First-principles data

formula & symmetry & system & method & remark & result & experiment \\
\hline
orthorhombic HgCd₂S₂Se & Imm2, No. 44 & - & PBE0@PBE & - & calculated minimum direct band gap 1.819 eV & - \\
orthorhombic indium monosulfide (InS) & Pnnm, No. 58 & +1.12% shear strain between [010] and [100] & HSE06 & - & calculated minimum direct band gap 2.467 eV; median optical transition energy 5.058 eV & unstrained InS (orthorhombic, Pnnm): smallest direct gap = 2.58 eV (single crystal, 10 K, optical absorption) \\
orthorhombic SnAg₂SrS₄ & I222, No. 23 & - & MS0 & - & calculated electronic band gap 0.60 eV & - \\
trigonal SrCu₂Se₂ & P3̄m1, No. 164 & - & PBEsol & - & volume per atom 20.4 A^3/atom & - \\
monoclinic AlLiCu₄ & C2/m, No. 12 & - & PBEsol & - & lowest optical phonon frequency at Γ (imaginary shown as negative) 123.8 cm⁻¹ & - \\
rhombohedral ZrBiLaPbO₆ & R3, No. 146 & - & PBEsol & - & E_form -2.44 eV/atom & - \\
monoclinic MnSbS₂Br & C2/m, No. 12 & - & r²SCAN+rVV10 & - & magnetic moment per atom 1.00 Bohr magnetons per atom & - \\
monoclinic SnZnNa₂SSe₃ & Cm, No. 8 & - & MS0 & - & volume per atom 25.3 A^3/atom & - \\
cubic AsTe & Fm3̄m, No. 225 & - & OFR2 & - & density of states within about 0.2 eV of the Fermi energy 0.499 states/eV per atom; avg. Fermi velocity vF 15.31 10⁵ m/s & - \\
In2Ga2ZnCuO8 & Pm & +2% uniaxial strain along [010] & HSE06 & - & magnetic moment per atom 0.07 Bohr magnetons per atom & - \\
CoPd2PtNi4 & P4/mmm & - & HSE06 & doubtful: it includes the strain energy of another functional's geometry & E_form -0.17 eV/atom & - \\
triclinic C₆H₂B₂Cl₂Se₄ & P1̄, No. 2 & -1% biaxial strain in the (001) plane & BEEF-vdW & doubtful & hole conductivity effective mass (directional harmonic mean) 2.817 m0 & - \\